r2SCAN meta-GGA predicts that trigonal Y2ZrN3 in P-3m1, #164 has a net magnetic moment μ of 0.0 μB per atom.

r²SCAN+rVV10 gives Sc3As2S in Immm a V/N of 19 A^3/atom.

Meep, on r²SCAN+rVV10 with the gap of HSE06 gives 3R-MoS2 in R3m, #160 an ER of the wire-grid polarizer (WGP) at 365 nm of 52.7 dB and a 365 nm transmittance as a wire-grid polarizer of 59 %.

r2SCAN meta-GGA predicts that monoclinic TiTaO4 in P2/c, #13 has a formation enthalpy of -3.1 eV per atom.

r²SCAN+rVV10 gives Sr3NbO5 in P4/mmm a formation enthalpy of -3.1 eV per atom.

HSE06 hybrid DFT gives trigonal MgMnTeO6 in P-31c, #163 a calculated minimum direct energy gap of 4.28 eV, a bandgap calculated with spin–orbit coupling (SOC) of 4.25 eV, a theoretical density of 5.21 g cm⁻³ and an energy above the lowest-energy combination of other phases of -23 meV/atom.

r2SCAN meta-GGA predicts that rhombohedral Li2Ti3N4 in R-3m, #166 has a theoretical density of 4.35 g cm⁻³, an energy above the lowest-energy combination of other phases of 31 meV/atom, a cohesive energy of the solid of 5.58 eV per atom and a D(E_F) of 0.29 per eV per atom.

HSE06 hybrid DFT predicts that monoclinic Cu2ZnSiTe3S in Cm, #8 has a calculated minimum direct energy gap of 1.26 eV and a bandgap calculated with spin–orbit coupling (SOC) of 1.01 eV.

r²SCAN+rVV10 predicts that BeGeAs2 in I-42d has a net magnetic moment μ of 0.0 μB per atom.

r²SCAN+rVV10 predicts that rhombohedral LiY3ZnAs4 in R3m, #160 has a formation enthalpy of -1.4 eV per atom.

r2SCAN meta-GGA gives Ga2VO4 in Imma (wavelength: 633, thickness: 10) a reflectivity at 633 nm of 12 %, a −ε_1/ε_2 at 633 nm of 0.00, a lightness L* of 43, a color coordinate a* of -3, a CIELAB b* of 2 and a chroma C* of 4.

r2SCAN meta-GGA predicts that the (013) surface of orthorhombic Ni2RhIr2 in Immm, #71 has a workfunction of 4.9 eV.

r2SCAN meta-GGA gives Cs2HgZn2GeTe6 in C2/c a theoretical density of 5.25 g cm⁻³, an energy above the lowest-energy combination of other phases of 3 meV/atom and a cohesive energy of the solid of 2.49 eV per atom.

r2SCAN meta-GGA gives hexagonal YZrIn in P6_3/mmc, #194 a bulk modulus K of 73 GPa.

first-order quasi-harmonic phonons in HSE06 (with r²SCAN's k-mesh correction) gives Ag9Zn2Si2 in I-43m a HSE06 share of the thermal expansion from γ > 0 modes offset by γ < 0 modes at room temperature of 0.00 %.

evGW0 gives Be3GeP2S2 in P-4m2 a calculated band-gap energy of 3.1 eV.

Meep, on r²SCAN+rVV10 predicts that tetragonal HgIn4P5 in I-4, #82 has an image contrast of the mask's dense lines of 92.5 % and a mask-induced best-focus difference between two pitches of 9.4 nm.

r²SCAN+D4 gives As2Te2Se in P21/c a shear modulus μ of 13 GPa and an E of 30 GPa.

r2SCAN meta-GGA gives the (001) surface of tetragonal SrLaMn2Sn2 in P4mm, #99 an E_surf of 0.5 J/m^2.

HSE06 hybrid DFT gives tetragonal AgZn2AlSe4 in I-42m, #121 a HSE06 lattice thermal conductivity in the a direction at room temperature from the phonon BTE of 3.71 W m-1 K-1, a κ_L along b at room temperature (BTE, HSE06) of 3.71 W m-1 K-1, a c-axis lattice thermal conductivity at room temperature from the Boltzmann transport equation with HSE06 of 3.36 W m-1 K-1, a cutoff MFP giving half of the total lattice thermal conductivity at room temperature by the BTE with the HSE06 hybrid functional of 105.5 nm, a HSE06-BTE average κ_lat at room temperature with no isotope scattering of 3.64 W m-1 K-1 and a Γ_4ph/Γ_total of heat-carrying modes (300 K, BTE, HSE06) of 19.0 %.

Boltzmann equation in r²SCAN gives tetragonal BeZn2GeP2Se2 in P-4m2, #115 (temperature: 300) an orientationally averaged κ_lat at room temperature from r2SCAN of 27.6 W m-1 K-1, a smallest principal value of the lattice thermal conductivity tensor at room temperature from the Boltzmann transport equation with r²SCAN of 18.87 W m-1 K-1, a ratio of κ_L in the most conductive direction to that in the least conductive at room temperature (Boltzmann transport, r²SCAN) of 1.70, a mean relative phonon linewidth at room temperature (BTE, r2SCAN) of 0.66 % and an off-diagonal share of the lattice thermal conductivity at room temperature from r2SCAN Boltzmann transport of 0.32 %.

r2SCAN meta-GGA predicts that Y2PaFe2 in C2/c has a maximum magnetic moment on an individual atom of 1.38 Bohr magnetons, a spontaneous magnetization of 0.00 T, an abs(P(E_F)) of 0.00 % and an energy advantage of parallel spin alignment over the best alternative arrangement of -14.4 meV per magnetic atom.

r²SCAN+U gives Pb2FeTaO6 in R3 a maximum magnetic moment on an individual atom of 3.98 Bohr magnetons, a spontaneous magnetization of 0.00 T and an energy advantage of parallel spin alignment over the best alternative arrangement of -19 meV per magnetic atom. In the lab, Pb2FeTaO6 (alloy, R3m) shows an ordered moment of 3.08 μB (for Fe, 10 K, neutron powder diffraction).

G0W0@r²SCAN gives cubic Bi12TiO20 in I23, #197 an electron Fermi-surface complexity factor from one-shot GW of 2.1, an electron effective mass m* from single-shot GW along the axis of smallest mass of 1.00 m₀, an electron effective mass m* from one-shot GW along the axis of largest mass of 1.00 m₀, an assured Fermi surface complexity factor for electrons from G0W0 of 2.1 and an assured G0W0 electron DOS effective mass of 1.67 m₀.

r²SCAN+rVV10 predicts that tetragonal CdZnSn2Sb4 in I-4, #82 has a bulk modulus K of 47 GPa.

a learned potential, quasi-harmonic to first order, on a structure that the potential relaxed and DFT didn't gives cubic NiS in Pm-3m, #221 a MLIP-predicted c-axis CTE at room temperature of 9.8 ppm/°C. Experiment gives NiS (R3m) a linear thermal expansion coefficient of 14.5 10⁻⁶/K (295 K).

HSE06 hybrid DFT gives LaBiO2S in Cmcm a calculated band-gap energy of 3.3 eV.

DD-RSH-CAM predicts that cubic AlP3N6 in Ia-3, #206 has a calculated E_g^dir − E_g (DD-RSH-CAM) of 0.26 eV.

r²SCAN+U predicts that the (100) surface of LiFe2F7 in P21/c has an E_vac − E_VBM of 9.2 eV.

r2SCAN meta-GGA gives trigonal Mg2AgB3 in P-3m1, #164 a net magnetic moment μ of 0.0 μB per atom.

r2SCAN meta-GGA gives Re3CN in R3m a bulk modulus K of 408 GPa.

r2SCAN meta-GGA predicts that monoclinic Ca2ReO4(AsO4) in C2, #5 has a formation enthalpy of -2.4 eV per atom.